Simulation summary

rutile-type iridium oxide, (100) slab, 4.5 Å film
functional: DFT (PBE)
density of states within about 0.2 eV of the Fermi energy: 0.924 states/eV per atom

TiSe in Pnma, (100) surface, 12.8 Å film
functional: PET-OMAD-S (machine-learned potential)
surface energy σ: 1.5 J m⁻²

YScSiO5 in C2
functional: SevenNet-0 (machine-learned potential)
bulk modulus K: 120 GPa

cuprostibite (dicopper antimonide), (100) slab, 10.1 Å film
functional: r2SCAN meta-GGA
theoretical band-gap energy: 0.0 eV
measured: bulk Cu2Sb (P4/nmm): band gap 0 eV (a metal, no gap)

2H-gallium phosphide, (10-10) slab, 16.6 Å film
functional: PBE+D3
conduction band minimum below the vacuum level: 3.9 eV
measured: GaP (F-43m): electron affinity 3.75 eV

Sn3Si3N8 in Pm, neutral Si-on-Sn antisite (site 2 of 3), 28-atom cell, from the pure elements
functional: r2SCAN meta-GGA
remark: doubtful
defect formation energy: -4.1 eV

In3Ga4AlP8 in Pm, Ru on the Ga site (site 2 of 4), 1 in 8
functional: r²SCAN+D3(BJ)
remark: doubtful: the moment doesn't fit the electron count, so bands are partly filled on this k-mesh
net spin magnetization integrated over the cell: 0.778 μB
maximum spin magnetic moment on a single atom: 0.318 μB

Sn2GeTe2Se4, sheet
functional: PET-MAD-S 1.6 (machine-learned potential)
formation energy from the elements: -0.2 eV/atom

NbW2 in Cmmm, (010) slab, 4.5 Å film
functional: RPBE
E_vac − EF: 4.5 eV

Pt3S2Se4 in C2/m, (010) surface, 11.1 Å film
functional: DFT (PBEsol)
surface energy σ: 1.2 J m⁻²

rock-salt scandium arsenide, neutral Sc-on-As antisite, 32-atom cell
functional: DFT-LDA
density of states within about 0.4 eV of the Fermi energy: 0.342 states/eV per atom

HgZnSSe in P3m1, (11-20) slab, 8.0 Å film
functional: DFT (PBE)
theoretical band-gap energy: 1.4 eV

InGaAl2N4 in I-4, (100) slab, 11.4 Å film
functional: DFT (PBEsol)
theoretical band-gap energy: 0.3 eV

Mg2SnSiN4 in I-4
functional: PET-MAD-S 1.6+D3(BJ) (machine-learned potential)
formation energy from the elements: -1.0 eV/atom

Sr2ZrTiO6 in I4/m, (100) slab, 8.4 Å film
functional: DFT (PBEsol)
conduction band minimum below the vacuum level: 3.1 eV

SnGeSiN4 in Pm, Al substituting for Si (site 2 of 2), 1 in 4
functional: DFT (PBEsol)
cell parameter a: 8.160 Å
cell parameter along the b axis: 3.140 Å
c-axis lattice parameter: 8.211 Å
average of the 4 shortest interatomic distances from the doping site: 1.877 Å
volumetric strain based on volume per atom: 2.108 %